- Sc₂TiSnN (#123), In at the Sc position, 1 in 12: r²SCAN DOS near E_F (about ±0.4 eV) 0.804 states/eV per atom
- ZnIn₂GeN₄ (#121): r²SCAN length of lattice vector a 4.775 Å, c lattice constant 9.391 Å
- PdNb2TeSe5 (Cm): rVV10 mean atomic volume 23.8 Å³/atom
- Y₃RhGa₃Si₂ (#157): r²SCAN length of lattice vector a 6.868 Å, c lattice constant 4.200 Å
- Hf₅Ru₄Co (#123), (101) surface, 9.4 Å film: MGGAC DOS near E_F (about ±0.2 eV) 0.377 states/eV per atom
- KEuPdO₃ (#12): PBEsol mean atomic volume 15.0 Å³/atom; vs measured: volume 15.13 Å³/atom (294 K, diffraction)
- Ca₂HgI₄ (#166), isolated sheet, 1 layer: r²SCAN CBM depth below vacuum 2.72 eV
- β-WO₃ (#60), Ru at the W position, 1 in 8: r²SCAN+rVV10 (remark: doubtful: it includes the strain energy of another functional's geometry) energy of substitution 6.59 eV
- Ti₂CoPd (#123), (110) surface, 5.9 Å film: r²SCAN (remark: doubtful) DOS near E_F (about ±0.2 eV) 0.796 states/eV per atom, near-E_F spin polarization 14.22 %, maximum local spin moment 1.431 μB
- tetragonal TaNi₃: r²SCAN+rVV10 DOS near E_F (about ±0.2 eV) 0.361 states/eV per atom, average v_F 4.546 10⁵ m/s
- Mg2MnCl6, sheet: HISS CBM depth below vacuum 2.51 eV
- ordered Al₂Se₁.₅S₁.₅ (#8): optB88-vdW mean atomic volume 21.7 Å³/atom
- BaAgF₆ (#166), (11-20) surface, 11.3 Å film: BLYP DOS near E_F (about ±0.2 eV) 0.517 states/eV per atom
- BiTeSeCl₄ (#2): vdW-DF-cx calculated VBM–CBM gap 1.22 eV
- LaRhAl₂ (#63): MACE-MPA-0 (machine-learned potential) isotropic shear modulus μ (Hill approximation) 34.45 GPa, isotropic Young's modulus in the Voigt–Reuss–Hill (VRH) scheme 88.91 GPa, isotropic Poisson ratio (VRH) 0.291, v_L (polycrystal) 4.439 km s⁻¹, v_t (polycrystal) 2.412 km s⁻¹, θ_D from the mean sound velocity 291.6 K
- K₂Na₂SSe (#99), neutral interstitial K, 24-atom cell, from the pure elements: N12 (remark: doubtful: it includes the strain energy of another functional's geometry) E_form 2.16 eV
- Sr₄Sn₄O₁₁ (#6): CAM-B3LYP calculated gap between the highest occupied and lowest unoccupied levels 2.999 eV
- W₅Mo₇ (#12), (100) surface, 6.7 Å film: r²SCAN (remark: doubtful) DOS near E_F (about ±0.2 eV) 0.764 states/eV per atom
- V3Mo5N8 (P2/m), neutral V-on-Mo antisite (site 1 of 4), 32-atom cell: MS-PBEl DOS near E_F (about ±0.4 eV) 0.326 states/eV per atom
- Sc₂Te₃ (#12): PBEsol DOS near E_F (about ±0.2 eV) 0.097 states/eV per atom, isotropic shear modulus μ (Hill approximation) 26.29 GPa, isotropic Young's modulus in the Voigt–Reuss–Hill (VRH) scheme 64.71 GPa, isotropic Poisson ratio (VRH) 0.231, v_L (polycrystal) 3.694 km s⁻¹, v_t (polycrystal) 2.185 km s⁻¹
- Ru3Ga2Al (Cmmm), (100) surface, 8.4 Å film: r²SCAN surface energy σ 2.09 J/m2
- Ag₂MnAlS₄ (#5): optPBE-vdW magnetic moment per atom 0.50 Bohr magnetons per atom
- BeAg₂SnTe₄ (#121), (100) surface, 6.1 Å film: PBEsol CBM depth below vacuum 4.76 eV
- ordered LaAs₀.₅Sb₀.₅ (#194), (11-20) surface, 6.6 Å film: HSE06 (remark: doubtful: it includes the strain energy of another functional's geometry) surface energy σ 1.00 J/m2